r²SCAN+U run on monoclinic Fe2VO5 (C2/c) finished: calculated E_g = 1.04 eV
r²SCANh run on alpha-Sr2CrO4 finished: calculated E_g = 1.31 eV [experiment: Sr2CrO4 (I4/mmm): band gap = 0.3 eV (film, in-plane optical conductivity)]
r²SCAN run on monoclinic ScGe3N5 (P21/m) finished: calculated E_g = 2.63 eV
r²SCAN+rVV10 run on TiSeF8 (P-1) finished: calculated E_g = 4.89 eV
r²SCAN+rVV10 run on triclinic CuSnOF7 (P-1) finished: calculated E_g = 0.00 eV
r²SCAN+rVV10 run on monoclinic MgZn2Be2Te5 (Pc) finished: calculated E_g = 2.35 eV
r²SCAN run on orthorhombic Sr2YBiSe5 (Pnma) finished: calculated E_g = 2.02 eV
HSEsol run on orthorhombic KTlBiF6 (Pmmm) finished: calculated E_g = 2.93 eV
HSE06 run on takedaite (Ca3(BO3)2) finished: calculated E_g = 6.75 eV
r²SCAN run on monoclinic GeRuO4 (P21/c) finished: calculated E_g = 0.41 eV
r²SCAN run on hexagonal Fe3Al2Ge (P63/mmc) finished: calculated E_g = 0.00 eV
HSE06 run on C16TeS2 (P-1) finished: calculated E_g = 0.00 eV
HSE06 run on BiCr2O5 (P212121) finished: calculated E_g = 2.58 eV
HSE06 run on tetragonal HfVO4 (I41/a) finished: calculated E_g = 2.23 eV
HSE06 run on monoclinic K3TlSc2S6 (C2/m) finished: calculated E_g = 1.98 eV
HSE06 run on tetragonal Ba2Nd2Cu2Ti2O11 (P4/mmm) (remark: 4f levels left out) finished: calculated E_g = 2.70 eV